First-principles data

[LAK] NbTa₂N₃ [No. 187]: density of states within about 0.2 eV of the Fermi level = 0.031 states/eV per atom
[PET-OMat-S (machine-learned potential)] In2AlAs3 [I-4m2], -3.6% biaxial strain in the (110) plane, other dimensions held: lowest optical phonon at the zone centre (negative if imaginary) = 41.46 cm⁻¹
[r2SCAN meta-GGA] Zr₃Si₃N₈ [No. 174] (remark: doubtful): hole mass (harmonic mean over directions) = 3.098 m_e
[r²SCAN+D3(BJ)] BiSbBr [No. 8] (remark: doubtful: it includes the strain energy of another functional's geometry): formation energy = -0.36 eV/atom
[rev-vdW-DF2] MoPI [No. 187]: density of states within about 0.2 eV of the Fermi level = 0.820 states/eV per atom, spin polarisation near the Fermi level = 54.51 %, largest spin moment on one atom = 1.526 μB
[DFT-LDA] 2H-WTe₂ [No. 194] (remark: without LO-TO splitting): highest zone-center phonon = 244 cm-1
[SevenNet-l3i5 (machine-learned potential)] AlGaFePd [No. 99]: bulk modulus = 205 GPa
[DFT (PBE)] Ta₂YLaO₈ [No. 3]: lattice constant a = 5.243 Å, lattice constant b = 5.668 Å, lattice constant c = 5.426 Å, density = 7.440 g/cm³, mean distance to the nearest neighbour = 2.005 Å, β of the conventional cell = 96.65 °
[r²SCAN+rVV10] FeO [No. 119]: magnetic moment = 0.00 μB/atom
[GW (G0W0@LDA)] cubic AlAs, +1.5% (001) biaxial strain, out-of-plane dimension fixed: calculated band gap = 1.83 eV [observed: unstrained AlAs (zincblende, F-43m): band gap 2.15 eV (298 K)]
[optB88-vdW] Sn₂GeSiN₄ [No. 26]: electron effective mass = 0.30 m_e
[r2SCAN meta-GGA] Hf4ZrW3C8 [Cm], +1.2% biaxial strain in the (001) plane: density of states within about 0.4 eV of the Fermi level = 0.249 states/eV per atom
[DFT-LDA] CuGaO2 [Cmc21]: volume = 11.2 Å³/atom [observed: CuGaO2 (R-3m): volume 11.32 Å³/atom (diffraction)]
[MACE-MPA-0 (machine-learned potential)] ZrVH3 [Cmcm] (remark: doubtful: it relaxed to a cell whose proportions differ from the given one's by over 8%): shear modulus (Hill average) = 45.36 GPa, Young's modulus (Hill average) = 122.9 GPa
[DFT (PBE)] Ni6GaSn [P-6m2], +3.6% biaxial strain in the (0001) plane, other dimensions held: calculated band gap = 0.00 eV
[DFT-LDA] Ni₉Fe₂Mn [No. 65]: magnetic moment = 1.16 μB/atom
[DFT (PBEsol)] AuCs [Pm-3m] (remark: without LO-TO splitting): highest zone-center phonon = 59 cm-1
[DFT-LDA] SnAuInLi [No. 216]: density of states within about 0.2 eV of the Fermi level = 0.467 states/eV per atom
[SCAN] NbMoN₂ [No. 123]: density of states within about 0.2 eV of the Fermi level = 0.585 states/eV per atom, mean Fermi velocity = 5.747 10⁵ m/s
[DFT (PBE)] W3Mn [R-3m] (remark: doubtful): magnetic moment = 0.35 μB/atom
[DFT (PBE)] YGdO₃ [No. 156], same cell size and shape as LaYO₃: mean distance to the nearest neighbour = 2.361 Å, mean distance from the Gd site to its 7 nearest neighbours = 2.474 Å
[DFT (PBE)] Sn₈AuPd [No. 21], (001) in-plane biaxial strain of -2%: density of states within about 0.2 eV of the Fermi level = 0.383 states/eV per atom, mean in-plane stress, positive in tension = -2.326 GPa
[rev-vdW-DF2] Mo₂Zr₂Se₃Te₅ [No. 156], same cell size and shape as W₂Mo₂Se₃Te₅: density of states within about 0.4 eV of the Fermi level = 0.501 states/eV per atom
[PBE+U] Mn2SbNbO6 [Cmcm]: lattice constant a = 8.391 Å, lattice constant b = 13.52 Å, lattice constant c = 5.636 Å